Calculated properties

crystal & space group & system & measured & functional & remark & result \\
\hline
La$_{2}$GaZn$_{2}$Ge & P$\bar{6}$m2, hexagonal & - & - & DFT-PBEsol & - & mean atomic volume 22.6 Å3/atom \\
Zr$_{2}$Nb$_{2}$CN & P3m1, trigonal & - & - & DFT-PBEsol & - & electronic DOS in a window of about ±0.2 eV centered on the Fermi energy 0.671 states/eV per atom; G$_{VRH}$ 60.38 GPa; Young's modulus (Voigt–Reuss–Hill average) 163.4 GPa; C$_{11}$ 345.3 GPa; C$_{12}$ 116.7 GPa; C$_{13}$ 104.9 GPa \\
W3Ag & Immm & - & - & PET-OMat-S (machine-learned potential) & without LO-TO splitting & highest-frequency Γ mode without LO–TO splitting 213 cm-1 \\
Cs$_{2}$Na$_{2}$TiTe$_{4}$ & C222, orthorhombic & - & - & MACE-MPA-0 (machine-learned potential) & without LO-TO splitting & highest-frequency Γ mode without LO–TO splitting 284 cm-1 \\
TiAuIn$_{2}$ & P4/mmm, tetragonal & - & - & rev-vdW-DF2 & - & lowest zone-center optical phonon frequency (negative if imaginary) 44.50 cm-1 \\
W$_{4}$CuAl$_{3}$ & P3m1, trigonal & - & - & EAM (force field) & - & C$_{44}$ 20.60 GPa; Hill-averaged Poisson ratio 0.358; longitudinal sound velocity v$_{l}$ (polycrystalline) 3.674 km/s; speed of sound (shear waves, polycrystal) 1.730 km/s; Debye characteristic temperature from elastic data 226.2 K \\
Ga2Al2PSb2As & C2 & - & - & DFT (LDA) & - & lowest zone-center optical phonon frequency (negative if imaginary) 72.53 cm-1 \\
Ag$_{3}$AuSe$_{2}$ & R32, rhombohedral & -2% [11$\bar{2}$0] uniaxial strain & - & DFT (r2SCAN) & - & strain averaged over the two transverse directions 0.810 % \\
GaAlAsSb & P3m1 & - & - & hybrid DFT (HSE06) & - & electron band mass 0.08 mₑ \\
PbZnSSe & P6$_{3}$mc, hexagonal & - & - & r2SCAN+rVV10 & - & mean atomic volume 25.2 Å3/atom \\
Bi$_{3}$AsSe$_{6}$ & R3m, rhombohedral & under biaxial strain of +1% in the (0001) plane & - & DFT (LDA) & - & mean atomic volume 26.0 Å3/atom \\
CaAuSi & P4/nmm, tetragonal & lattice fixed to that of CaRhSi & - & DFT (r2SCAN) & - & electrical resistivity at 300 K 48.1 micro-ohm cm \\
Ti$_{3}$C$_{2}$N & P$\bar{3}$m1, trigonal & - & - & SevenNet-l3i5 (machine-learned potential) & - & mean atomic volume 10.0 Å3/atom \\
In2Al2P3Sb & R3m & - & - & r2SCAN+rVV10 & - & electron band mass 0.12 mₑ \\
ZnInGaSe3Te & P1 & - & - & WC & - & formation energy per atom -0.51 eV per atom \\
trilithium nitride & Pm$\bar{3}$m, cubic & - & - & DFT-PBEsol & - & lowest zone-center optical phonon frequency (negative if imaginary) 251.1 cm-1 \\
ZrVBi & I4/mmm & - & - & DFT-PBEsol & - & mean atomic volume 20.9 Å3/atom \\
CdBr2 & Fm-3m & - & - & PET-MAD-S 1.6+D3(BJ) (machine-learned potential) & - & mean atomic volume 27.2 Å3/atom \\
TaV2MoO6 & R3 & at 5 GPa & - & DFT-PBEsol & doubtful: it relaxed to a cell whose proportions differ from the given one's by over 8% & mean atomic volume 10.1 Å3/atom \\
BaSrAgBi & F$\bar{4}$3m, cubic & pressure: 4 GPa & - & PET-OMat-S (machine-learned potential) & without LO-TO splitting & highest-frequency Γ mode without LO–TO splitting 107 cm-1 \\
Pb$_{4}$SeS$_{3}$ & Pm$\bar{3}$m, cubic & - & - & DFT (LDA) & - & mean atomic volume 25.6 Å3/atom \\
In$_{2}$Ga$_{2}$S$_{3}$Se & P3m1, trigonal & - & - & rVV10 & - & lowest zone-center optical phonon frequency (negative if imaginary) 19.70 cm-1 \\
Cu$_{5}$Al$_{3}$ & Cmmm, orthorhombic & lattice fixed to that of Ag$_{5}$Al$_{3}$ & - & DFT-PBEsol & - & electronic DOS in a window of about ±0.2 eV centered on the Fermi energy 0.276 states/eV per atom \\
MgZrCo4 & F-43m & - & - & r2SCAN+rVV10 & - & magnetic moment per atom 0.87 μB/atom \\
KSbS$_{2}$ & C2/c, monoclinic & +1.5% [010] uniaxial strain & KSbS2 (C2/c): a = 8.75, b = 8.98, c = 6.84 Å (on the paper's own axes); unstrained KSbS2 (C2/c): density = 3.19 g/cm³ (direct density measurement) & DFT (r2SCAN) & - & lattice parameter along the a axis 8.800 Å; b-axis lattice constant 9.339 Å; c lattice constant 6.895 Å; theoretical density 3.104 g/cm^3; mean NN distance 2.636 Å; d$_{min}$(S–first shell) 2.437 Å \\
BeGeN2 & I-42d & +2.4% biaxial strain in the (001) plane, other dimensions held & - & DFT (LDA) & - & energy relative to the unstrained structure 14.06 meV atom⁻¹; direction-averaged in-plane stress σ$_{ip}$ (positive for tension) 10.63 GPa \\
PbCd$_{2}$Te$_{3}$ & Cc, monoclinic & - & - & DFT-PBEsol & - & harmonic average of the effective mass of holes over crystal directions 0.681 mₑ; G$_{VRH}$ 4.45 GPa; Young's modulus (Voigt–Reuss–Hill average) 12.41 GPa; Hill-averaged Poisson ratio 0.396; longitudinal sound velocity v$_{l}$ (polycrystalline) 2.052 km/s \\
HfSnSe$_{2}$Te$_{2}$ & C2/m, monoclinic & - & - & DFT-PBEsol & - & lattice parameter along the a axis 14.25 Å; b-axis lattice constant 3.813 Å; c lattice constant 7.111 Å; theoretical density 7.031 g/cm^3; mean NN distance 2.777 Å; conventional unit cell angle β 119.7 degrees \\
Sr$_{4}$Mn$_{4}$Sn$_{3}$Ge & I4mm, tetragonal & - & - & HSEsol & not the ground state & electronic DOS in a window of about ±0.4 eV centered on the Fermi energy 0.274 states/eV per atom; DOS spin polarization near E$_{F}$ -36.72 %; maximum atom-resolved spin moment 4.532 Bohr magnetons \\
In2Al2PAs3 & P-4m2 & - & - & DFT (r2SCAN) & - & mean atomic volume 24.9 Å3/atom \\
Y$_{2}$PdSi & Amm2, orthorhombic & - & - & PET-OMAD-S (machine-learned potential) & - & lowest zone-center optical phonon frequency (negative if imaginary) 118.8 cm-1 \\
Pb$_{2}$GaNbO$_{6}$ & P4/mmm, tetragonal & - & - & DFT-PBEsol & - & calculated direct gap E$_{g}$,dir 1.129 eV \\